Calculated properties

We ran HSE12s on Nb4Pt (I4/m, #87) and found that its average volume per atom is 17 Å³ per atom.
We ran DFT (PBEsol) on Ba3Mg3SbAs2H3 (R3, #146) and found that its average volume per atom is 22 Å³ per atom.
We ran DFT (PBEsol) on LaZnAl2Si (Fmm2, #42) and found that its average volume per atom is 19 Å³ per atom.
We ran DFT (PBEsol) on Cd2OTe (P3m1, #156) (at 1 gigapascals) and found that its average volume per atom is 23 Å³ per atom.
When ZrPtSSe3 (P3m1, #156) (+2.25% biaxial strain parallel to (0001)) is calculated with rVV10, the average volume per atom is 24 Å³ per atom.
When In3AuP4 (I-42m) is calculated with DFT (PBEsol), the average volume per atom is 24 Å³ per atom.
We ran HISS on Sc3Ru2Ga (P4/mmm) and found that its average volume per atom is 17 Å³ per atom.
We ran PET-OMAD-S (machine-learned potential) on SiSn (P-6m2) (at 1 GPa) and found that its average volume per atom is 26 Å³ per atom.
When inverse spinel Mg2SnO4 (Imma, #74) is calculated with DFT (PBEsol), the average volume per atom is 12 Å³ per atom.
Measurements on unstrained TiO2 (I41/amd) find a volume of 11.17 Å³/atom (diffraction). We ran HSE06 hybrid DFT on anatase TiO2 (I41/amd) (+1.6% uniaxial strain along [001]) and found that its average volume per atom is 11 Å³ per atom.
We ran HSE06 hybrid DFT on Cd2C (Fm-3m) and found that its average volume per atom is 16 Å³ per atom.
We ran DFT (PBEsol) on Y2CuAgSe4 (Cm, #8) and found that its average volume per atom is 23 Å³ per atom.
We ran r2SCAN meta-GGA on Sn3PtS7Te (R3m, #160) and found that its average volume per atom is 24 Å³ per atom.
We ran r²SCAN+D3(BJ) on AuHS (Aem2, #39) and found that its average volume per atom is 18 Å³ per atom.
We ran r²SCAN+SOC on MgYSn2 (P4/mmm, #123) and found that its average volume per atom is 25 Å³ per atom.
We ran DFT (PBEsol) on RhPd2Sn (P4/mmm) and found that its average volume per atom is 15 Å³ per atom.